Computed values

compound; symmetry; case; theory; result; measured
CdZn3O4; Cm; -; rSCAN; computed direct band gap 0.762 eV; CdZn3O4 (alloy, P63mc): band gap 2.46 eV (film, near-band-edge luminescence)
tetragonal W2CoAl5; P4/mmm; uniaxial strain ε = +1% along [100]; GGA-PBEsol; V/N 14 Å3/atom; -
tetragonal LaCuTi2O6; P4/mmm; -; r²SCAN+D3(BJ); enthalpy of formation -2.9 eV atom⁻¹; -
c-TiS2; -; pressure: 8 GPa; GGA-PBE; computed bandgap energy 0.0 eV; TiS2 (1T, P-3m1) at ambient pressure: band gap 0.17 eV
Nb2InC MAX phase; -; -; revPBE; D(E) averaged from about 0.2 eV below to about 0.2 eV above EF 0.459 states/eV per atom; -
Mo3ReS8; P-6m2; +2% uniaxial strain along [11-20], other dimensions held; PBE+D3(BJ); "D(E) averaged from about 0.4 eV below to about 0.4 eV above EF 0.266 states/eV per atom; E_strain 3.510 meV atom⁻¹; tension-positive uniaxial stress 3.195 GPa"; -
La2Co3; Cmce; -; GGA-PBEsol; "D(E) averaged from about 0.2 eV below to about 0.2 eV above EF 1.029 states/eV per atom; degree of spin polarisation around EF -31.36 %; largest local magnetic moment (spin contribution) 1.015 μB"; ordered moment 0.35 μB (powder, for Co, neutron diffraction)
KInOSe; Pmm2; +1.2% uniaxial strain along [100]; MACE-MPA-0 (machine-learned potential); "E_strain 0.686 meV atom⁻¹; tension-positive uniaxial stress 0.703 GPa"; -